Simulation summary

With PET-OMat, harmonic (on a structure that the potential relaxed and DFT didn't), we obtain for La2AsN [I-42d] a lowest optical phonon at Γ (negative if imaginary) by a learned potential of 71 cm⁻¹, a highest phonon at Γ without the LO shift by a learned potential of 435 cm⁻¹, a lowest phonon among the waves that double the cell (negative if imaginary) by a learned potential of -42 cm⁻¹, a most imaginary phonon (negative, or 0 if there is none) by a learned potential of -42 cm⁻¹ and a top of the phonon spectrum by a learned potential of 481 cm⁻¹.
With a learned potential, harmonic, on a structure that the potential relaxed and DFT didn't, we obtain for Bi2O2S (bismuth oxysulfide) [P-3m1] a lowest optical phonon at Γ (negative if imaginary) by a learned potential of 57 cm⁻¹, a highest phonon at Γ without the LO shift by a learned potential of 385 cm⁻¹, a lowest phonon among the waves that double the cell (negative if imaginary) by a learned potential of 28 cm⁻¹, a most imaginary phonon (negative, or 0 if there is none) by a learned potential of -129 cm⁻¹ and a top of the phonon spectrum by a learned potential of 477 cm⁻¹.
Calculations on Hf3Rh3Ge2Si [P-62m] with a learned potential, harmonic, on a structure that the potential relaxed and DFT didn't yield a lowest optical phonon at Γ (negative if imaginary) by a learned potential of 51 cm⁻¹, a highest phonon at Γ without the LO shift by a learned potential of 353 cm⁻¹, a lowest phonon among the waves that double the cell (negative if imaginary) by a learned potential of 62 cm⁻¹, a most imaginary phonon (negative, or 0 if there is none) by a learned potential of 0 cm⁻¹, a top of the phonon spectrum by a learned potential of 368 cm⁻¹ and a mean phonon frequency by a learned potential of 171 cm⁻¹.
Calculations on the zirconium tungsten hydride ZrWH8 [I-4] (element: H) with a learned potential, harmonic, on a structure that the potential relaxed and DFT didn't yield a lowest optical phonon at Γ (negative if imaginary) by a learned potential of 113 cm⁻¹, a highest phonon at Γ without the LO shift by a learned potential of 1889 cm⁻¹, a lowest phonon among the waves that double the cell (negative if imaginary) by a learned potential of -94 cm⁻¹, a most imaginary phonon (negative, or 0 if there is none) by a learned potential of -95 cm⁻¹ and a top of the phonon spectrum by a learned potential of 1889 cm⁻¹.
Calculations on SrCu2 [P6/mmm] with a learned potential, harmonic, on a structure that the potential relaxed and DFT didn't yield a lowest optical phonon at Γ (negative if imaginary) by a learned potential of 115 cm⁻¹, a highest phonon at Γ without the LO shift by a learned potential of 178 cm⁻¹, a lowest phonon among the waves that double the cell (negative if imaginary) by a learned potential of 50 cm⁻¹, a most imaginary phonon (negative, or 0 if there is none) by a learned potential of 0 cm⁻¹, a top of the phonon spectrum by a learned potential of 186 cm⁻¹ and a mean phonon frequency by a learned potential of 116 cm⁻¹.
With a learned potential, harmonic, on a structure that the potential relaxed and DFT didn't, we obtain for intermetallic TiMoSn [Pnma] (element: Sn) a lowest optical phonon at Γ (negative if imaginary) by a learned potential of 74 cm⁻¹, a highest phonon at Γ without the LO shift by a learned potential of 289 cm⁻¹, a lowest phonon among the waves that double the cell (negative if imaginary) by a learned potential of 44 cm⁻¹, a most imaginary phonon (negative, or 0 if there is none) by a learned potential of 0 cm⁻¹, a top of the phonon spectrum by a learned potential of 290 cm⁻¹ and a mean phonon frequency by a learned potential of 179 cm⁻¹.
Calculations on CsKNaCuSi4 [Ama2] with a learned potential, harmonic, on a structure that the potential relaxed and DFT didn't yield a lowest optical phonon at Γ (negative if imaginary) by a learned potential of 3 cm⁻¹, a highest phonon at Γ without the LO shift by a learned potential of 489 cm⁻¹, a lowest phonon among the waves that double the cell (negative if imaginary) by a learned potential of -22 cm⁻¹, a most imaginary phonon (negative, or 0 if there is none) by a learned potential of -22 cm⁻¹ and a top of the phonon spectrum by a learned potential of 490 cm⁻¹.
Calculations on intermetallic LaPt2Au3 [Imm2] (element: La) with PET-MAD, harmonic (on a structure that the potential relaxed and DFT didn't) yield a lowest optical phonon at Γ (negative if imaginary) by a learned potential of 37 cm⁻¹, a highest phonon at Γ without the LO shift by a learned potential of 211 cm⁻¹, a lowest phonon among the waves that double the cell (negative if imaginary) by a learned potential of 29 cm⁻¹, a most imaginary phonon (negative, or 0 if there is none) by a learned potential of 0 cm⁻¹, a top of the phonon spectrum by a learned potential of 211 cm⁻¹ and a mean phonon frequency by a learned potential of 91 cm⁻¹.
Calculations on KNaAl2Si6O16 [P1] with a learned potential, harmonic, on a structure that the potential relaxed and DFT didn't yield a lowest optical phonon at Γ (negative if imaginary) by a learned potential of 56 cm⁻¹, a highest phonon at Γ without the LO shift by a learned potential of 1187 cm⁻¹, a lowest phonon among the waves that double the cell (negative if imaginary) by a learned potential of 33 cm⁻¹, a most imaginary phonon (negative, or 0 if there is none) by a learned potential of 0 cm⁻¹, a top of the phonon spectrum by a learned potential of 1246 cm⁻¹ and a mean phonon frequency by a learned potential of 517 cm⁻¹.
Calculations on NiSi [Pmmn] with PET-MAD, harmonic (on a structure that the potential relaxed and DFT didn't) yield a lowest optical phonon at Γ (negative if imaginary) by a learned potential of 181 cm⁻¹, a highest phonon at Γ without the LO shift by a learned potential of 426 cm⁻¹, a lowest phonon among the waves that double the cell (negative if imaginary) by a learned potential of 45 cm⁻¹, a most imaginary phonon (negative, or 0 if there is none) by a learned potential of 0 cm⁻¹, a top of the phonon spectrum by a learned potential of 426 cm⁻¹ and a mean phonon frequency by a learned potential of 247 cm⁻¹. As measured, NiSi (Pnma) has a highest zone-centre phonon of 398 cm⁻¹ (film, Raman scattering at room temperature).
With a learned potential, harmonic, on a structure that the potential relaxed and DFT didn't, we obtain for the magnesium iridium germanide Mg2Ir3Ge [P6_3/mmc] a lowest optical phonon at Γ (negative if imaginary) by a learned potential of 18 cm⁻¹, a highest phonon at Γ without the LO shift by a learned potential of 338 cm⁻¹, a lowest phonon among the waves that double the cell (negative if imaginary) by a learned potential of 17 cm⁻¹, a most imaginary phonon (negative, or 0 if there is none) by a learned potential of 0 cm⁻¹, a top of the phonon spectrum by a learned potential of 338 cm⁻¹ and a mean phonon frequency by a learned potential of 153 cm⁻¹.
Calculations on intermetallic LiScZn6 [Fm-3m] with a learned potential, harmonic, on a structure that the potential relaxed and DFT didn't yield a lowest optical phonon at Γ (negative if imaginary) by a learned potential of 69 cm⁻¹, a highest phonon at Γ without the LO shift by a learned potential of 297 cm⁻¹, a lowest phonon among the waves that double the cell (negative if imaginary) by a learned potential of 44 cm⁻¹, a most imaginary phonon (negative, or 0 if there is none) by a learned potential of 0 cm⁻¹, a top of the phonon spectrum by a learned potential of 297 cm⁻¹ and a mean phonon frequency by a learned potential of 141 cm⁻¹.
Calculations on Heusler Pd2HfAl [Fm-3m] with a learned potential, harmonic, on a structure that the potential relaxed and DFT didn't yield a lowest optical phonon at Γ (negative if imaginary) by a learned potential of 80 cm⁻¹, a highest phonon at Γ without the LO shift by a learned potential of 241 cm⁻¹, a lowest phonon among the waves that double the cell (negative if imaginary) by a learned potential of 32 cm⁻¹, a most imaginary phonon (negative, or 0 if there is none) by a learned potential of 0 cm⁻¹, a top of the phonon spectrum by a learned potential of 265 cm⁻¹ and a mean phonon frequency by a learned potential of 136 cm⁻¹.
Calculations on Re2O5 [Cmmm] with a learned potential, harmonic, on a structure that the potential relaxed and DFT didn't yield a lowest optical phonon at Γ (negative if imaginary) by a learned potential of 95 cm⁻¹, a highest phonon at Γ without the LO shift by a learned potential of 877 cm⁻¹, a lowest phonon among the waves that double the cell (negative if imaginary) by a learned potential of 35 cm⁻¹, a most imaginary phonon (negative, or 0 if there is none) by a learned potential of 0 cm⁻¹, a top of the phonon spectrum by a learned potential of 927 cm⁻¹ and a mean phonon frequency by a learned potential of 416 cm⁻¹.
Calculations on the lithium beryllium silicide LiBeSi [P4/nmm] with PET-MAD, harmonic (on a structure that the potential relaxed and DFT didn't) yield a lowest optical phonon at Γ (negative if imaginary) by a learned potential of 215 cm⁻¹, a highest phonon at Γ without the LO shift by a learned potential of 484 cm⁻¹, a lowest phonon among the waves that double the cell (negative if imaginary) by a learned potential of 32 cm⁻¹, a most imaginary phonon (negative, or 0 if there is none) by a learned potential of -97 cm⁻¹ and a top of the phonon spectrum by a learned potential of 516 cm⁻¹.
With a learned potential, harmonic, on a structure that the potential relaxed and DFT didn't, we obtain for PdH (palladium hydride) [F-43m] a lowest optical phonon at Γ (negative if imaginary) by a learned potential of 958 cm⁻¹, a highest phonon at Γ without the LO shift by a learned potential of 958 cm⁻¹, a lowest phonon among the waves that double the cell (negative if imaginary) by a learned potential of 77 cm⁻¹, a most imaginary phonon (negative, or 0 if there is none) by a learned potential of 0 cm⁻¹, a top of the phonon spectrum by a learned potential of 1152 cm⁻¹ and a mean phonon frequency by a learned potential of 551 cm⁻¹.